Computed values

Task: estimate the GFN1-xTB (tight binding) result for ordered Sn₀.₃₇₅Si₀.₁₂₅Ge₀.₅ [P3m1] (+1.5% (0001) biaxial strain).
Answer: volume 27.5 Å³/atom

Task: estimate the PBE result for scandium orthotantalate [P2/c] (using the InTaO₄ cell parameters).
Answer: mean distance to the nearest neighbour 1.987 Å and mean distance from the Sc site to its 6 nearest neighbours 2.174 Å

Q: What does PET-MAD-S 1.6 (machine-learned potential) give for Pb3Si [P3m1]?
A: The energy of formation is 0.35 eV/atom.

Task: estimate the PET-OMat-S (machine-learned potential) result for AuCo4GaS8 [F-43m] (remark: without LO-TO splitting).
Answer: top optical phonon 417 cm-1

Task: estimate the PBEsol result for YAg₂GaH₈ [I-4].
Answer: energy of formation 0.02 eV/atom

Task: estimate the PBEsol result for W3CrO12 [P4].
Answer: energy of formation -2.00 eV/atom

Q: What does optB88-vdW give for ordered In₀.₅Ga₀.₅Se [P3m1] (+0.75% (0001) biaxial strain)?
A: The mean electron mass is 0.08 m_e.

Task: estimate the LDA result for CaGa₂ [I4₁/amd].
Answer: density of states at the Fermi level 0.526 states/eV per atom

Q: What does PET-OMat-S (machine-learned potential) give for Fe₂ZrWO₈ [Amm2] (remark: not the ground state)?
A: The shear modulus (Hill average) is 31.24 GPa, the Young's modulus (Hill average) is 79.68 GPa, the Poisson's ratio (Hill average) is 0.275, the longitudinal speed of sound in a polycrystal is 4.443 km/s, the transverse speed of sound in a polycrystal is 2.474 km/s and the elastic Debye temperature is 340.7 K.

Task: estimate the PET-OMAD-S (machine-learned potential) result for ordered In₀.₅Al₀.₅N [P3m1].
Answer: shear modulus (Hill average) 70.64 GPa, Young's modulus (Hill average) 184.6 GPa, elastic constant C11 252.6 GPa, elastic constant C12 115.1 GPa, elastic constant C13 94.34 GPa and elastic constant C33 325.2 GPa

Q: What does PBEsol give for Pt₃RuSiGe₃ [Pm]?
A: The theoretical band gap is 0.00 eV.

Task: estimate the SCAN result for ordered Si₀.₅Sn₀.₅ [R-3m] (remark: doubtful: it includes the strain energy of another functional's geometry).
Answer: energy of formation 0.26 eV/atom

Task: estimate the GW (G0W0 from PBE) result for CuAu-ordered Al₀.₅Ga₀.₅As (uniaxial strain ∥ [100]: +1%, transverse dimensions constant).
Answer: theoretical smallest direct gap 1.916 eV

Q: What does PET-MAD-S 1.6 (machine-learned potential) give for Pb₄SnTe₅ [I4/mmm]?
A: The bulk modulus is 39 GPa.

Task: estimate the PBE result for titanium(IV) oxide [P3₁21] (using the SnO₂ cell parameters).
Answer: lowest optical phonon at the zone centre (negative if imaginary) 88.26 cm⁻¹, mean electronic relative permittivity 3.791, long-wavelength refractive index (mean over directions) 1.947 and birefringence (extraordinary less ordinary index) 0.111
Experimentally, unstrained TiO2 (phase not stated) has a refractive index of 2.71 (polymorph). Experimentally, unstrained TiO2 (rutile, P42/mnm) has an electronic permittivity of 7.37 (weighted mean over directions) and a size of the birefringence of 0.287 (at 589 nm).

Q: What does HSE06@PBE give for ordered In₀.₅Ga₀.₅P [P3m1] (+1.6% equibiaxial strain in (0001), other strain components zero)?
A: The theoretical band gap is 0.99 eV.
Measurements on unstrained In0.5Ga0.5P (phase not stated) find a band gap of 1.86 eV (lattice-matched to GaAs; varies with ordering).

Task: estimate the r²SCAN result for Cr₃Ge [Pm-3m] (-2.25% (111) biaxial strain).
Answer: theoretical band gap 0.00 eV
As measured, unstrained Cr3Ge (A15, Pm-3n) has a band gap of 0 eV (a metal, no gap).

Q: What does PBEsol give for rutile tungsten(IV) oxide (pressure: 2.5 GPa)?
A: The density of states within about 0.2 eV of the Fermi level is 0.250 states/eV per atom.

Q: What does PBEsol give for Cu2In5 [I4/mmm]?
A: The theoretical band gap is 0.00 eV.

Task: estimate the LDA result for wurtzite InAs [P63mc] (-1.2% biaxial strain in the (11-20) plane).
Answer: lowest optical phonon at the zone centre (negative if imaginary) 34.61 cm⁻¹

Task: estimate the GFN1-xTB (tight binding) result for In₆P₃As₂Sb [P3m1] (-1.5% (0001) biaxial strain).
Answer: energy relative to the unstrained cell 3.725 meV/atom and mean in-plane stress, positive in tension -1.432 GPa

Task: estimate the GLLB-SC result for ordered Mo₀.₅W₀.₅O₃ [P4mm].
Answer: theoretical band gap 1.50 eV

Q: What does PBE give for GeSi₂N₄ [Pm] (-1% (001) biaxial strain)?
A: The volume is 11.2 Å³/atom.

Q: What does LDA give for dibismuth tritelluride [R-3m]?
A: The volume is 32.8 Å³/atom.
Experiment gives it a volume of 33.87 Å³/atom (diffraction).